PBEsol run on Al2Ga3Sb2As3 (#8) finished: shear modulus (Hill average) = 36.37 GPa, Young's modulus (Hill average) = 91.33 GPa, highest zone-centre vibration of the computed cell = 348.1 cm⁻¹, energy of mixing from Al5Sb2As3 and Ga5Sb2As3 in the Cm structure = -5.356 meV/atom, Poisson's ratio (Hill average) = 0.256, Vickers hardness (empirical estimate) = 5.492 GPa
BEEF-vdW run on SnSe (R-3m), on the lattice of GeSe (remark: doubtful: it relaxed to a cell whose proportions differ from the given one's by over 8%) finished: theoretical band gap = 0.00 eV; vs expt.: unstrained SnSe (orthorhombic distorted rock salt): band gap 0.9 eV (300 K, indirect)
r2SCAN run on chalcopyrite AgInS2, [100] axis strained uniaxially by -1% finished: volume = 24.6 Å³/atom; vs expt.: unstrained AgInS2 (I-42d): volume 24.16 Å³/atom (diffraction)
HSE06 run on MgAg2SiTe4 (I-42m) finished: theoretical band gap = 1.40 eV